## rhombohedral Zn6CdSe3Te4 [#160], neutral vacant tellurium site (Va_{Te}) (site 4 of 4), 42-atom cell, chemical potentials of the pure elements
SevenNet-l3i5 (machine-learned potential) results
energy of formation: 2.68 eV

## orthorhombic CuSiO3 [#51], phosphorus on the oxygen site (P_{O}) (2-fold site), 1 out of 18
MACE-MPA-0+D3(BJ) (machine-learned potential) results
remark: not the ground state
ΔE_sub: 5.05 eV

## hexagonal WV2B6(10-10) surface [#191], 13.6-Å-thick slab
GGA-PBEsol results
surface energy: 2.88 J/m2

## orthorhombic CuYSrSeTe2 [#63]
r²SCAN results
lowest photon energy hν with α ≥ 10 μm⁻¹: 2.546 eV
optical reflectivity at a wavelength of 589 nm: 29.17 %
index of refraction at 589 nm: 3.329
k at 589 nm: 0.246
index of refraction at 193 nm: 2.027
k at 193 nm: 2.095

## hexagonal Ni3Ge [#194], neutral vacant nickel site (Va_{Ni}), in the nickel-rich limit, using a cell of 24 atoms
r²SCAN results
energy of formation: 0.83 eV

## orthorhombic Bi2In5Te [#42], neutral vacant indium site (Va_{In}) (next to 4 In and 1 Te), 32-atom simulation cell
LDA results
DOS within ~0.4 eV of EF: 0.433 states/eV per atom

## rhombohedral Ni3Ge2 [#166]
GGA-PBEsol results
softest optical mode frequency at q = 0 (negative if unstable): 86.85 cm-1

## YRuIrSi2 [I-4m2]
GGA-PBEsol results
bulk modulus K: 179 GPa

## trigonal CdSb2O6 [#162], tin on the antimony site (Sn_{Sb}), 1 out of 6
r²SCAN results
lattice parameter a: 5.307 Å
lattice parameter c: 4.770 Å
avg. dopant–NN distance (6 neighbors): 2.067 Å
volume change per atom: 0.301 %

## hexagonal ZrSc2O(10-10) surface [#194], 8.2-Å-thick slab
HSE results
DOS within ~0.2 eV of EF: 0.747 states/eV per atom

## monoclinic TaHf2Mg3N6(100) surface [#12], 19.9-Å-thick slab
HSE results
vacuum work function: 1.92 eV

## Ta2C [Pnma]
HSE results
bulk modulus K: 282 GPa

## tetragonal Sn4Au5Cu(110) surface [#79], 17.8-Å-thick slab
r2SCAN+SOC results
remark: doubtful: it includes the strain energy of another functional's geometry
surface energy: 0.55 J/m2

## tetragonal ZnMg2N2(100) surface [#139], 4.7-Å-thick slab
HSE results
calculated bandgap: 0.00 eV

## tetragonal GaAuZr4(101) surface [#124], 8.4-Å-thick slab
BEEF-vdW results
remark: doubtful: it includes the strain energy of another functional's geometry
surface energy: 1.57 J/m2

## triclinic SnAu2SrSeS3 [#1]
r²SCAN results
ΔEf: -0.81 eV per atom

## LaNi2BiAs [P4/nmm]
GGA-PBEsol results
ΔEf: -0.67 eV per atom

## tetragonal PbTe3(100) surface [#129], 11.2-Å-thick slab
r²SCAN results
DOS within ~0.2 eV of EF: 0.301 states/eV per atom

## TaP [I41md], neutral N interstitial, 36-atom cell, P-rich
GGA-PBEsol results
energy of formation: 1.42 eV

## Sr2AgAu5Ga8 [I4mm]
r²SCAN results
remark: doubtful: it includes the strain energy of another functional's geometry
alloy formation enthalpy from the P4/mmm parent compounds SrAg3Ga4 and SrAu3Ga4: -1.728 meV atom⁻¹

## Mg3Cd3S4Te2 [P3m1], Sb substituting for Te (next to 3 Cd and 1 Mg), 1 in 8
HSE results
calculated electronic gap between occupied and empty levels: 0.000 eV

## Mg5PtZn4 [P4/mmm], neutral Zn vacancy (8-fold site), 40-atom cell
r²SCAN results
DOS within ~0.4 eV of EF: 0.291 states/eV per atom

## MgCdTe2 [R3m]
HSE results
lattice parameter a: 4.610 Å
lattice parameter c: 45.07 Å
calculated density: 4.708 g/cm^3
avg. NN distance rNN: 2.814 Å
minimum nearest-neighbour distance: 2.798 Å

## trigonal BiRhBaO6(11-20) surface [#149], 5.4-Å-thick slab
r²SCAN results
valence band maximum below the vacuum level: 6.21 eV

## tetragonal ZrSrO3
WC results
remark: doubtful: it includes the strain energy of another functional's geometry
ΔEf: -3.39 eV per atom
measured: ZrSrO3 (Pnma): formation enthalpy -1767.3 kJ/mol (298 K)

## cubic AlTi3C [#221]
GGA-PBEsol results
isotropic Poisson ratio (VRH): 0.229
longitudinal acoustic velocity (polycrystalline average): 8.489 km/s
polycrystalline transverse sound velocity: 5.033 km/s
θD from elastic constants: 685.4 K
measured: Poisson's ratio 0.25 (powder)

## VCr5 [Cmmm], (010) surface, 6.0 Å film
HSE results
vacuum work function: 4.89 eV

## NiGaO3 [R-3], (110) surface, 8.0 Å film
HSE03 results
electron affinity (EA): 7.24 eV

## tetragonal Hf2Si [#140], sodium on the silicon site (Na_{Si}), 1 out of 8
HSE results
DOS within ~0.4 eV of EF: 0.361 states/eV per atom

## cubic ZnAg6O8 [#225]
LDA results
remark: doubtful: it includes the strain energy of another functional's geometry
ΔEf: -0.49 eV per atom

## CuPN2 [I-42d], V substituting for Cu, 1 in 8
optPBE-vdW results
total spin moment ms of the cell: 3.998 Bohr magnetons
maximum spin magnetic moment on a single atom: 2.773 Bohr magnetons

## tetragonal AlHg2AgTe4 [#121]
HSE results
bulk modulus K: 43 GPa